DFT results

In2Ga3AuBi6 in P3m1 by PBE+D3(BJ) → D(E) averaged from about 0.4 eV below to about 0.4 eV above E_F 0.305 states/eV per atom
tetragonal Hf₂SiGeO₈ in I4̄ by HSE06@PBE → calculated minimum direct band gap 6.725 eV
In4TeSe2S in P3m1, P3m1 order with 12% unlike pairs by PBE+D4 → volume 30.0 Å3/atom
cubic RhMo₂ in Fm3̄m by WC → D(E) averaged from about 0.2 eV below to about 0.2 eV above E_F 1.124 states/eV per atom, mean magnitude of the group velocity on the Fermi surface 3.732 10⁵ m/s
La3Si2 in P4/mbm by SevenNet-l3i5 (machine-learned potential) → volume 28.0 Å3/atom
orthorhombic ZrPbSc₂O₆ in Pmn2₁, uniaxial ε_[100] = +4.5%, ε_⊥ = 0 by PBE → harmonic mean of the directional hole effective masses 2.148 m_e, stress along the uniaxial loading direction (positive for tension) 7.668 GPa
Hf2S3Se in P3m1 by rSCAN (remark: doubtful: it includes the strain energy of another functional's geometry) → formation energy -1.76 eV/atom
wurtzite CdS in P63mc, at 2 GPa by PBE (remark: without LO-TO splitting) → maximum zone-center phonon frequency (no LO-TO splitting) 295 cm⁻¹; vs measured: CdS (F-43m): highest zone-centre phonon 246 cm⁻¹ (film, 4.1 nm, 100 K, in situ resonant Raman)
cubic CsPbBr3 in Pm-3m, +4.5% shear strain between [110] and [001] by CHGNet 0.3.0+D3(BJ) (machine-learned potential) → lowest optical-branch frequency at the BZ center (negative for an imaginary mode) -28.16 cm⁻¹
YFeNi4O8 in F-43m by PBE+rVV10L → D(E) averaged from about 0.4 eV below to about 0.4 eV above E_F 0.408 states/eV per atom, spin polarisation in the vicinity of the Fermi level 84.86 %, highest spin moment of any atom 3.515 μB
rhombohedral AlBN₂ in R3m by MACE-MPA-0 (machine-learned potential) → lowest optical-branch frequency at the BZ center (negative for an imaginary mode) 295.9 cm⁻¹
cubic GaCa₃ in Fm3̄m by SevenNet-l3i5 (machine-learned potential) (remark: without LO-TO splitting) → maximum zone-center phonon frequency (no LO-TO splitting) 176 cm⁻¹
trigonal ZnCdSSe in P3m1, -3% biaxial strain parallel to (0001) by PBEsol (remark: doubtful: the gap is so narrow that the bands may be inverted) → harmonic mean of the directional hole effective masses 0.184 m_e
tetragonal NbTaCs₂O₆ in P4/mmm by MACE-MPA-0 (machine-learned potential) → bulk modulus B 166 GPa
hexagonal InV₂C in P6₃/mmc by revPBE → D(E) averaged from about 0.2 eV below to about 0.2 eV above E_F 0.667 states/eV per atom
trigonal InSc₂N₃ in P3̄m1 by HSE06 → calculated energy gap 2.16 eV
Hf3Ti4N7 in Immm by PET-OMat-S (machine-learned potential) → lowest optical-branch frequency at the BZ center (negative for an imaginary mode) 84.03 cm⁻¹
monoclinic ZrWS₂Se₂ in Pm by r2SCAN+D3(BJ) → density ρ 6.445 g/cm³, mean nearest-neighbour (NN) spacing 2.487 Å, lattice constant a 6.000 Å, length of lattice vector b 3.392 Å, length of lattice vector c 12.59 Å, conventional unit cell angle β 90.40 °
cubic PtCu₃ in Fm3̄m by PBEsol → formation energy -0.07 eV/atom; vs measured: PtCu3 (Pm-3m): formation enthalpy -43.2 kJ/mol
TiO₂(B), uniaxial strain ∥ [010]: -2% by GFN1-xTB (tight binding) (remark: doubtful) → m_e* 2.40 m_e; vs measured: unstrained TiO2 (anatase, I41/amd): electron mass 1 m_e (smallest effective mass, slightly oxygen-deficient)
hexagonal close-packed Mo by optB88-vdW (remark: doubtful: it includes the strain energy of another functional's geometry) → energy relative to bcc 432.1 meV atom⁻¹
SiGe7 in P-43m, -1% biaxial strain in the (110) plane by PBEsol → density ρ 5.009 g/cm³, mean nearest-neighbour (NN) spacing 2.419 Å, minimum first-shell coordination distance d_min of Si 2.402 Å, longest Si–X distance (X = first-shell neighbor) 2.413 Å, out-of-plane strain normal to (110) 0.508 %
Cd5HgS6 in P3m1, +2.25% shear strain between [0001] and [11-20] by MACE-MPA-0 (machine-learned potential) → E_strain 0.532 meV atom⁻¹, shear component of the stress tensor 0.286 GPa
TiTaO4 in Pnc2 by PBEsol → magnetic moment 0.16 μB per atom